Calculated properties

With DFT-PBE, we obtain for CsRb2Ga9 (space group I-4m2) an enthalpy of formation of -0.16 eV per atom.
Calculations on I incorporated on the Se sublattice (site 1 of 2) in ordered WS1.5Se0.5 (space group P3m1) (1 in 6) with r2SCAN+rVV10 yield a calculated electronic gap between occupied and empty levels of 0.000 eV.
With PBE+D3(BJ), we obtain for Ga incorporated on the vanadium sublattice in MoVS3Se (space group P3m1) (1 in 4) an a-axis length of 3.196 Å, a c-axis length of 12.12 Å, a mean dopant-site bond length (CN = 6) of 2.515 Å and an atomic volume change ΔΩ/Ω_0 of 1.774 %.
Calculations on the (110) face of ZnCl2 (zinc dichloride) (space group I-42d) (5.8 Å film) with HSE06@PBE yield an IP of 8.38 eV.
Calculations on the (001) face of Ga (gallium) (space group Cmce) (11.2 Å film) with PET-OMAD-S (machine-learned potential) yield a γ_surf of 0.66 J m⁻². In experiments on Ga (Cmce), the mean surface energy is 0.77 J/m² (293 K).
Calculations on neutral antisite In on the Al sublattice in ordered In0.25Ga0.5Al0.25P (space group Cm) (32-atom cell, from the pure elements) with r2SCAN+D3(BJ) (remark: doubtful: it includes the strain energy of another functional's geometry) yield a formation enthalpy of 0.89 eV.
With DFT (LDA), we obtain for the (110) face of rocksalt scandium mononitride (12.7 Å film) (remark: doubtful: it includes the strain energy of another functional's geometry) a γ_surf of 3.07 J m⁻².
Calculations on ordered Na0.625Li0.375F (space group I4/mmm) with SevenNet-0+D3(BJ) (machine-learned potential) (remark: doubtful: the cell and its end members may not have kept one structure) yield an enthalpy of mixing ΔH_mix from the Fm-3m end members LiF and NaF of 48.73 meV/atom.
With DFT-PBE, we obtain for TiPd2PtSi3Ge (space group Pm) an electronic DOS in a window of about ±0.4 eV centered on the Fermi energy of 0.528 states/eV per atom.
With DFT (r2SCAN), we obtain for the (11-20) face of ScP (scandium phosphide) (space group P6_3/mmc) (5.5 Å film) an IP of 4.22 eV.
With DFT-PBE, we obtain for the (010) surface of YNbO4 (space group Imm2) (9.9 Å film) an IP of 6.68 eV.
With DFT-PBEsol, we obtain for the (110) face of Cs2SiF6 (caesium hexafluorosilicate) (space group Fm-3m) (12.5 Å film) an electron affinity χ of 1.22 eV.
Calculations on ordered YTa0.5Nb0.5O4 (space group P1) with MACE-MPA-0 (machine-learned potential) yield a VRH shear modulus G of 70.83 GPa, a Young's modulus E in the Hill approximation of 182.7 GPa, an ω_max(Γ) of the simulation cell of 742.8 cm^-1, an enthalpy of mixing ΔH_mix from the P21 end members YNbO4 and YTaO4 of -0.131 meV/atom, a Hill-averaged Poisson ratio of 0.290 and a polycrystalline longitudinal sound velocity of 6.084 km/s.
With r2SCAN+rVV10, we obtain for a nanosheet of ordered W0.5Mo0.5O3 (space group Pmc2_1) (2 layers) (remark: doubtful) an electron affinity χ of 8.02 eV.
Calculations on ordered In0.5Al0.25Ga0.25P0.5As0.5 (space group C2) with DFT-PBEsol yield an enthalpy of mixing ΔH_mix from the I212121 end members InGaPAs and InAlPAs of 1.071 meV/atom.
Calculations on ZnSnO3 (space group C2/m) with DFT-PBE (remark: doubtful) yield a harmonic average of the effective mass of holes over crystal directions of 2.911 m₀.
Calculations on sphalerite-type cadmium selenide with PET-OMat-S (machine-learned potential) yield a V/N of 29.9 Å³/atom. Experiment gives CdSe (P63mc) a volume of 28.05 Å³/atom (diffraction).
Calculations on Ga2AlAsSb2 (space group P3m1) with DFT (r2SCAN) yield an enthalpy of formation of -0.29 eV per atom.
Calculations on the (11-20) surface of Ga2NP (space group R3m) (7.1 Å film) with DFT-PBE yield an electron affinity χ of 4.35 eV.
Calculations on a neutral missing Li atom (next to 4 As and 4 Li) in Li3As (lithium arsenide) (space group Fm-3m) (64-atom cell, Li-rich) with MACE-MPA-0+D3(BJ) (machine-learned potential) yield a formation enthalpy of 0.68 eV.
Calculations on the (100) face of β-NaFeO2-type magnesium silicon nitride (13.2 Å film) with DFT-PBEsol yield an electron affinity χ of 2.56 eV.
Calculations on the (100) face of ordered GaP0.4As0.6 (space group Imm2) (3.9 Å film) with DFT-PBEsol yield an electron affinity χ of 3.73 eV.
Calculations on ordered Hf0.5Zr0.5S2 (space group C2/m) with HSE06@PBE yield a calculated lowest direct bandgap of 1.679 eV.
Calculations on a sheet of PbSnO2 (space group I-4m2) (2 layers) with r2SCAN+rVV10 yield an energy of cleavage of 0.47 J m⁻².
Calculations on the (100) surface of SnGeO4 (space group P-421m) (9.3 Å film) with PBE0@PBE yield an IP of 9.72 eV.
With DFT-PBEsol, we obtain for Si substituting for Ga in zinc-blende GaP (space group F-43m) (12.5% Si) a calculated widest band gap in the vicinity of the Fermi level of 1.110 eV and a calculated electronic gap between occupied and empty levels of 0.000 eV. Measurements on GaP (F-43m) find a band gap of 2.24 eV (p-type).
Calculations on a neutral missing Zn atom in ordered Cd0.5Zn0.5S0.5Se0.5 (space group R3m) (28-atom cell) with DFT-PBEsol (remark: doubtful: the moment doesn't fit the electron count, so bands are partly filled on this k-mesh) yield a cell spin magnetic moment of 0.990 μ_B and a largest single-site spin moment (m_max) of 0.081 μ_B.
With DFT (LDA), we obtain for a neutral Cu vacancy in Cu (space group I4/mmm) (under -0.8% of biaxial strain in the (001) plane, 27-atom cell) (remark: doubtful) an electronic DOS in a window of about ±0.4 eV centered on the Fermi energy of 0.310 states/eV per atom.
Calculations on the (001) face of tetragonal gamma-lithium metaaluminate (6.3 Å film) with DFT-PBEsol yield a ⟨d_NN⟩ of 1.737 Å, an extent of the slab's atomic coordinates along the surface normal of 4.921 Å and a shortest interatomic distance of 1.671 Å.
With DFT-PBE, we obtain for the (111) surface of antifluorite Li2Se (space group Fm-3m) (13.7 Å film) (remark: doubtful: it includes the strain energy of another functional's geometry) a γ_surf of 0.28 J m⁻².
With HSE06@PBE, we obtain for the (11-20) surface of MgCdZnTe3 (space group P3m1) (6.8 Å film) an IP of 5.87 eV.
With MACE-MPA-0 (machine-learned potential), we obtain for In3AsSb2 (space group Imm2) a V/N of 33.9 Å³/atom.